Q: What does LAK give for NaHgCl2 in P4/mmm?
A: The calculated VBM–CBM gap is 0.00 eV.

Q: What does DFT (PBEsol) give for PdCu5Sn2 in Pm (+0.5% uniaxial strain along [100])?
A: The calculated VBM–CBM gap is 0.00 eV.

When Al0.75Ga0.25N (alloy, wurtzite, P63mc) is measured, the band gap is 5.25 eV (film, 300 K, deep-UV photoluminescence).
Task: estimate the GW (G₀W₀@PBEsol) result for GaAl3N4 in No. 215 (ε_biax = +2% in the (001) plane).
Answer: calculated VBM–CBM gap 4.45 eV

Q: What does GFN1-xTB (tight binding) give for Mo3ReS8 in No. 25 (remark: doubtful: it relaxed to a cell whose proportions differ from the given one's by over 8%)?
A: The calculated VBM–CBM gap is 0.00 eV.

Q: What does PBEsol+D3 give for CSi5 in I-4m2?
A: The calculated VBM–CBM gap is 0.00 eV.

Q: What does DFT (PBE) give for Li2MnV3O8 in No. 160 (same cell size and shape as Li2MnNb3O8)?
A: The calculated VBM–CBM gap is 0.22 eV.

Q: What does DFT (PBEsol) give for GaAl2AsSb2 in No. 44?
A: The calculated VBM–CBM gap is 0.49 eV.

Q: What does DFT (PBEsol) give for SnSi3C2Ge2 in Pmm2 (-2.4% biaxial strain in the (100) plane)?
A: The calculated VBM–CBM gap is 0.00 eV.

Task: estimate the HSE06 hybrid DFT result for Hg3Zn3S5Se in No. 156 (ε_biax = +2% in the (0001) plane).
Answer: calculated VBM–CBM gap 0.72 eV

Task: estimate the r2SCAN meta-GGA result for ZrHfO4 in P21/m (at 6 GPa).
Answer: calculated VBM–CBM gap 4.80 eV

Task: estimate the HSE06 hybrid DFT result for Pb3SnO in No. 221.
Answer: calculated VBM–CBM gap 0.00 eV

When NiAs (P63/mmc) is measured, the band gap is 0 eV (niccolite, metallic, no gap).
Task: estimate the revPBE result for nickeline (nickel monoarsenide) in No. 194 (initialized in the P63/mmc phase).
Answer: calculated VBM–CBM gap 0.00 eV

Q: What does DFT-LDA give for ZrTiS4 in P-3m1 (+2.4% biaxial strain in the (0001) plane) (remark: doubtful: the gap is so narrow that the bands may be crossed or inverted)?
A: The calculated VBM–CBM gap is 0.03 eV.

Q: What does DFT (PBE) give for Zn4SnSiO8 in No. 82 (ε_biax = -0.5% in the (110) plane)?
A: The calculated VBM–CBM gap is 1.84 eV.

Experimentally, unstrained Ba2YNbO6 (Fm-3m) has a band gap of 3.8 eV (powder, diffuse reflectance).
Task: estimate the HSE06@PBE result for barium yttrium niobate in No. 225 ((001) in-plane biaxial strain of +1.5%, no out-of-plane cell relaxation).
Answer: calculated VBM–CBM gap 4.78 eV

Q: What does HSE03 give for ZrTiCo2Sb2 in No. 115?
A: The calculated VBM–CBM gap is 1.29 eV.

Q: What does PBEsol0 give for Cd5HgSe3Te3 in No. 8?
A: The calculated VBM–CBM gap is 1.35 eV.

Q: What does DFT-LDA give for CaZn3O4 in No. 38 (ε_biax = +1% in the (010) plane)?
A: The calculated VBM–CBM gap is 1.30 eV.

Q: What does GW (G₀W₀@PBE) give for cubic strontium difluoride in No. 225?
A: The calculated VBM–CBM gap is 9.94 eV.

Task: estimate the HSEsol result for ScPb2TaO6 in No. 25.
Answer: calculated VBM–CBM gap 3.63 eV

Task: estimate the r2SCAN meta-GGA result for Ca4HfN4 in No. 2 (ε_biax = +1% in the (100) plane).
Answer: calculated VBM–CBM gap 1.58 eV

Q: What does WC give for K2GeAs2 in No. 72?
A: The calculated VBM–CBM gap is 0.81 eV.

Task: estimate the DFT (PBEsol) result for Nb2CSi in No. 166 (same cell size and shape as Mo2CSi).
Answer: calculated VBM–CBM gap 0.00 eV

Q: What does DFT-LDA give for Cd7S5Se2 in No. 119?
A: The calculated VBM–CBM gap is 0.61 eV.